* rock-salt VN [Fm-3m]: DFT (r2SCAN) unit-cell edge length a 4.148 Å; vs experimental value: a = 4.137 Å (fcc)
* spinel Fe2CdO4: DFT (r2SCAN) spin magnetic moment of Fe 3.90 μB
* KV2O4(IO3)3 [Ima2]: B3LYP average volume per atom 16.6 A^3/atom; vs experimental value: volume = 15.30 Å³/atom (293 K, diffraction)
* InO3H3 [R-3, No. 148], using the r²SCAN-relaxed structure: CAM-B3LYP calculated bandgap 7.71 eV; vs experimental value: InO3H3 (cubic, Im-3): band gap = 4.99 eV (powder, UV-vis diffuse reflectance)
* B32 InLi: DFT-PBEsol average volume per atom 19.5 A^3/atom; vs experimental value: volume = 19.53 Å³/atom (diffraction)
* V2Ta Laves phase [Fd-3m, No. 227]: rVV10 enthalpy of formation -0.11 eV atom⁻¹
* Cd12Ge17B8O58 [P-4, No. 81]: B3LYP unit-cell edge length a 15.131 Å, unit cell dimension c 4.755 Å; vs experimental value: a = 14.928, c = 4.697 Å (293 K, diffraction)
* rutile IrO2: DFT (r2SCAN) enthalpy of formation -0.95 eV atom⁻¹; vs experimental value: formation enthalpy = -241.5 kJ/mol (298 K)
* Na2Be4B4O11 [P1, No. 1]: PBE+D3 average volume per atom 9.6 A^3/atom
* wurtzite-stannite Cu2CdGeS4 [Pmn21]: HSEsol unit-cell edge length a 7.648 Å, b-axis lattice constant 6.498 Å, unit cell dimension c 6.248 Å; vs experimental value: a = 7.705 Å (powder X-ray diffraction, on the paper's own axes)
* full-Heusler SnNbNi2: r2SCAN+D4 average volume per atom 14.4 A^3/atom; vs experimental value: volume = 14.58 Å³/atom (diffraction)
* antifluorite SnMg2: B3LYP unit-cell edge length a 6.804 Å; vs experimental value: a = 6.75 Å (300 K)
* fluorite CdF2: r2SCAN, at 300 K with vibrations average volume per atom 13.3 A^3/atom; vs experimental value: volume = 13.03 Å³/atom (diffraction)
* green phase CuYb2BaO5: r2SCAN+rVV10 cohesive energy per atom 5.63 eV atom⁻¹
* cubic MnKF3: r2SCAN+D4 (remark: in its own antiferromagnetic order) net magnetization 0.00 μB/atom
* zinc-blende HgSe [F-43m, No. 216]: hybrid DFT (HSE06) enthalpy of formation -0.32 eV atom⁻¹; vs experimental value: formation enthalpy = -57.011 kJ/mol (α, 298 K)
* Cu3Bi6S10I [Pnma, No. 62], using the r²SCAN-relaxed structure: mBJ calculated E_g^dir 0.92 eV
* hcp Re [P6_3/mmc, No. 194]: DFT (r2SCAN) second-order elastic constant C33 710 GPa, second-order elastic constant C44 157 GPa, second-order elastic constant C66 182 GPa; vs experimental value: C33 = 683 GPa (hcp), C44 = 162.5 GPa (single crystal, 298 K), C66 = 171.4 GPa (hexagonal, single crystal, 298 K)
* Cr2CdSe4 spinel: revPBE P-wave velocity 4.17 km s⁻¹, speed of sound (shear) 2.15 km s⁻¹, Debye temperature T_D 248 K; vs experimental value: Debye temperature = 237 K (polycrystal, calorimetric, low-temperature heat capacity)
* Ruddlesden-Popper Zr2Ba3S7 [P4_2/mnm, No. 136]: BLYP average volume per atom 28.4 A^3/atom; vs experimental value: volume = 26.32 Å³/atom (153 K, diffraction)
* BiCdO2Cl [P21/m]: PBE0 calculated E_g^dir 4.99 eV
* KBaB5O9 [P21/c]: vdW-DF3-opt2 calculated bandgap 4.97 eV
* honeycomb IrNa2O3: revTPSS unit-cell edge length a 5.488 Å, b-axis lattice constant 9.490 Å, unit cell dimension c 5.595 Å, crystallographic angle β 109.48 °; vs experimental value: a = 5.43, b = 9.4, c = 5.61 Å (single crystal, single-crystal XRD, on the paper's own axes)
* cubic BAs [F-43m, No. 216]: DFT-PBEsol (remark: without LO-TO splitting) maximum zone-center phonon frequency (no LO-TO splitting) 691 cm-1; vs experimental value: highest zone-centre phonon = 698 cm⁻¹ (zinc blende, single crystal, 294 K, Raman spectroscopy)
* Pb5(PO4)3Cl [P63/m]: revPBE+D3 average volume per atom 15.3 A^3/atom; vs experimental value: volume = 15.14 Å³/atom (diffraction)
* Ag2KSbS4 [I-42m, No. 121], structure relaxed with r2SCAN+rVV10: r2SCAN+rVV10 with independent particles and HSE06's gap, where absorption reaches 1 per μm (remark: by direct transitions alone, 1.20 eV above the indirect gap) calculated optical band gap 2.48 eV
* AlB2-type CrB2 [P6/mmm]: DFT (LDA) P-wave velocity 9.64 km s⁻¹, speed of sound (shear) 5.53 km s⁻¹, Debye temperature T_D 945 K; vs experimental value: Debye temperature = 690 K (calorimetric, corrected for antiferromagnetic magnon contribution, low-temperature heat capacity)
* alpha-BeCl2 [Ibam]: DFT (r2SCAN) average volume per atom 23.7 A^3/atom; vs experimental value: volume = 22.58 Å³/atom (diffraction)
* SnAg2BaS4 [I222, No. 23]: vdW-DF2 unit-cell edge length a 7.076 Å, b-axis lattice constant 7.581 Å, unit cell dimension c 8.397 Å; vs experimental value: a = 6.885, b = 7.122, c = 8.136 Å (single crystal, single-crystal X-ray diffraction, on the paper's own axes)
* rock-salt LaN [Fm-3m]: AM05 average volume per atom 18.1 A^3/atom; vs experimental value: volume = 18.50 Å³/atom (diffraction)
* alpha-quartz GeO2 [P3121]: vdW-DF2 enthalpy of formation -1.63 eV atom⁻¹; vs experimental value: formation enthalpy = -1.908 eV/atom (hexagonal, 298 K)
* η-carbide-type Ni2Ti4O: B3LYP unit-cell edge length a 11.376 Å; vs experimental value: a = 11.3 Å (E9_3)